crystal  symmetry  case  theory  remark  result  lab value
CoAgAl$_2$  P4/mmm, #123  lattice fixed to that of CoCuAl$_2$  PBEsol  -  mean distance to the closest neighbouring atom 2.456 angstrom; average Ag-site bond length (14 nearest neighbors) 2.742 angstrom  -
Mn$_2$CuAuIn$_8$  P422, #89  -  PBEsol  doubtful: it includes the strain energy of another functional's geometry  formation energy per atom 0.02 eV per atom  -
Nb2CN  R-3m  +1.5% biaxial strain in the (10-10) plane, other dimensions held  PBEsol  -  N(E) within ~0.2 eV of E$_F$ 0.315 states/eV per atom; mean Fermi speed 7.121 10⁵ m/s; energy relative to the unstrained structure 10.42 meV/atom; average in-plane stress (σ$_{xx}$ + σ$_{yy}$)/2 (tensile > 0) 10.29 GPa  -
GeSnO$_4$  Pmn2$_1$, #31  -  PBE  -  computed energy band gap 1.05 eV  -
FeCo2Pt  C2/m  -  PBEsol  -  N(E) within ~0.2 eV of E$_F$ 1.235 states/eV per atom; mean Fermi speed 2.561 10⁵ m/s; spin polarisation in the vicinity of the Fermi level -73.86 %; maximum local spin moment 2.702 μB  -
β′-AgZn  Pm$\bar{3}$m, #221  -2.25% biaxial strain parallel to (001), zero out-of-plane strain  PET-OMat-S (machine-learned potential)  -  energy relative to the unstrained structure 9.542 meV/atom; average in-plane stress (σ$_{xx}$ + σ$_{yy}$)/2 (tensile > 0) -4.485 GPa  -
CdSn$_2$ZnO$_4$  Imm2, #44  -  LDA  -  effective mass of electrons 0.31 m₀  -
ZrSn3S8  R-3m  +1.5% biaxial strain in the (0001) plane, other dimensions held  PBE  -  mean distance to the closest neighbouring atom 2.611 angstrom; shortest center-to-vertex distance in the S coordination polyhedron 2.606 angstrom; distance from S to its farthest first-shell neighbor 2.618 angstrom  -
bcc Fe  Im-3m  -  SCAN  -  average volume per atom 11.6 Å3/atom  volume = 11.77 Å³/atom (300 K, diffraction)
CsMnMo$_2$O$_8$  P$\bar{1}$, #2  -  PBE+U  -  unit-cell parameter a 5.648 angstrom; unit cell dimension b 5.734 angstrom; c-axis length 8.526 angstrom  -
Ti$_4$Al$_3$Ru  Im$\bar{3}$m, #229  -  r2SCAN  -  N(E) within ~0.2 eV of E$_F$ 0.607 states/eV per atom; spin polarisation in the vicinity of the Fermi level 33.38 %; maximum local spin moment 0.549 μB  -
Pb$_3$Ge$_2$Te$_5$  R$\bar{3}$m, #166  +2% (10$\bar{1}$0) biaxial strain  LDA  doubtful: the gap is so narrow that the bands may be inverted  effective mass of electrons 0.11 m₀  -